Simulation summary

When RhV2C (P6_3/mmc, no. 194) is calculated with LDA, the computed band gap is 0.0 eV. We ran r²SCAN on Mn3HgTe4 (P1) (+1.5% uniaxial strain along [010]) and found that its computed band gap is 1.4 eV. We ran PBEsol on Mn4HgS2Te3 (R3m, no. 160) (remark: not the ground state) and found that its volume is 27 Å³ per atom. We ran PBEsol on In2AlBNP3 (Cm, no. 8) and found that its bulk modulus is 90 GPa. When Ge3S2BrCl (Cm) is calculated with HSE06, the computed smallest direct gap is 1.248 eV. When AuTi2C (R-3m, no. 166) is calculated with PBEsol, the bulk modulus is 176 GPa. When SbNS2Cl6 (Immm, no. 71) is calculated with HSE06+D3, the volume is 27 Å³ per atom. As measured, it has a volume of 26.22 Å³/atom (diffraction). When CsZn4BiAs2 (P4/mmm) (+1% uniaxial strain along [001]) is calculated with HSE06, the energy relative to the unstrained cell is 0.296 meV/atom and the uniaxial stress, positive in tension is 0.394 GPa. When Pt3Ta5 (Cmmm, no. 65) is calculated with PET-MAD-S 1.6 (machine-learned potential), the formation energy is -0.5 eV per atom. We ran rVV10 on Ga (Cmcm, no. 63) and found that its density of states within about 0.2 eV of the Fermi level is 0.421 states/eV per atom and its mean Fermi velocity is 12.54 10⁵ m/s. We ran r²SCAN+D3(BJ)-ATM on Tl2AgKO2 (Cm, no. 8) (remark: doubtful) and found that its static dielectric constant is 19. When CuIrZr4 (Cmmm, no. 65) is calculated with PBEsol, the formation energy is -0.4 eV per atom.